Computed values

## triclinic AuCeEu2O6 in P-1
r²SCAN results
net magnetization: 1.3 μ_B/atom

## tetragonal AsLuO4 in I4_1/a
r2SCANh results
volume per atom: 11 Å³ per atom
expt.: AsLuO4 (I41/amd): volume = 12.53 Å³/atom (diffraction)

## monoclinic Cr2F6Rb in P2/m
r2SCAN+U results
density ρ: 3.89 g cm⁻³
energy relative to competing phases: 12 meV per atom
N(E_F): 0.07 per eV per atom

## rhombohedral C2TiV in R-3m
r²SCAN results
density ρ: 5.39 g cm⁻³
cohesive energy (E_coh): 6.91 eV atom⁻¹
N(E_F): 0.40 per eV per atom

## Rb4PbO4 in P-421c
PBE results
calculated smallest valence-to-conduction band separation at the same k-point: 1.71 eV

## monoclinic O6Sr2WZn, gap: HSE06, wavelength: 589, thickness: 500
an independent-particle absorption spectrum (r2SCAN, shifted to HSE06's gap) results
Abbe no.: 27.7

## orthorhombic PtRu8W in Amm2
r²SCAN results
modulus of elasticity in shear: 184 GPa
modulus of elasticity: 465 GPa

## KLuW2O8 in C2/c
r²SCAN results
volume per atom: 13 Å³ per atom
expt.: volume = 12.78 Å³/atom (293 K, diffraction)

## orthorhombic NNbO in Pmmn
PBE results
density ρ: 4.83 g cm⁻³
energy relative to competing phases: 95 meV per atom
cohesive energy (E_coh): 6.77 eV atom⁻¹

## monoclinic O6Pb3Te in C2/m
r²SCAN results
ΔH_f: -1.2 eV atom⁻¹

## orthorhombic Ba2O4Ti in Fmm2
HSE06 results
calculated energy band gap: 3.6 eV

## TiNb2MoN4 in R-3m
PBE results
ΔH_f: -1.1 eV atom⁻¹

## tetragonal AgCl6Cs2Cu in I4/mmm
HSEsol results
ΔH_f: -1.2 eV atom⁻¹

## cubic perovskite CaCoH3, transition: Néel
r2SCAN linear response results
linear-response Curie–Weiss temperature Θ_CW: -1058 K
energy width of the spin-wave dispersion from a linear-response (LR) calculation: 239 meV
magnon velocity from linear response: 70.2 km/s

## rock-salt BaS in Fm-3m
r2SCAN+rVV10 results
density ρ: 4.31 g cm⁻³
energy relative to competing phases: -327 meV per atom
cohesive energy (E_coh): 5.10 eV atom⁻¹
expt.: density = 4.25 g/cm³ (cubic, 298 K), cohesive energy = 218 kcal/mol

## LiTaTeO6 in P-1
r²SCAN results
ΔH_f: -2.1 eV atom⁻¹

## hexagonal MgSnY in P6_3/mmc
r²SCAN results
ΔH_f: -0.6 eV atom⁻¹

## hexagonal GeHfIr in P-62m
PBEsol results
net magnetization: 0.0 μ_B/atom

## tetragonal BiIO2Tl in P4/mmm
r2SCAN+rVV10 results
volume per atom: 22 Å³ per atom

## rhombohedral Al3N8P3 in R-3m
PBE results
bulk modulus: 265 GPa

## LiGe2N3 in Cmc21
r²SCAN results
net magnetization: 0.0 μ_B/atom

## orthorhombic K2Li2S4Ti in Ccce
HSEsol results
ΔH_f: -1.5 eV atom⁻¹

## NiAs-type MnSb
r²SCAN results
largest local moment: 3.88 μ_B
saturation magnetization: 1.00 T
abs(P(E_F)): 4 %
E(lowest non-FM order) − E(FM): 79.9 meV per magnetic atom
expt.: ordered moment = 3.3 μB (powder, for Mn, 293 K, form factor extrapolated to H = 0, neutron diffraction), saturation magnetisation = 0.892 T (hexagonal)

## tetragonal As2Co2FeMn5 in P4_2/mmc
r²SCAN results
degree of spin polarisation of a current flowing in the best direction: 18 %
maximum altermagnetic splitting ΔE_max: 0.78 eV
mean altermagnetic band splitting: 0.114 eV
energy of the lowest non-altermagnetic order relative to the lowest altermagnetic order: 89.2 meV per magnetic atom

## rock salt SrTe
r²SCAN results
ΔH_f: -2.0 eV atom⁻¹

## rhombohedral C2MgO6Pb in R-3
r2SCAN+rVV10 results
net magnetization: 0.0 μ_B/atom

## orthorhombic Mn2S4Sn in Cmmm
r²SCAN results
ΔH_f: -0.8 eV atom⁻¹

## monoclinic MnNi in C2/m
r2SCAN+rVV10 results
net magnetization: 0.0 μ_B/atom

## tetragonal Na2S2Zn in P-42m
HSE06 results
calculated smallest valence-to-conduction band separation at the same k-point: 3.19 eV

## zinc-blende CoO in F-43m
r2SCAN+U results
density ρ: 5.25 g cm⁻³
energy relative to competing phases: -69 meV per atom
expt.: CoO (Fm-3m): density = 6.438 g/cm³ (298 K)

## trigonal Cl3Cu3H6O6Y in P-3m1
r²SCAN results
density ρ: 3.66 g cm⁻³
energy relative to competing phases: -7 meV per atom
cohesive energy (E_coh): 4.03 eV atom⁻¹

## hexagonal FeN2V in P6_3/mmc
r²SCAN results
density ρ: 6.30 g cm⁻³
cohesive energy (E_coh): 5.33 eV atom⁻¹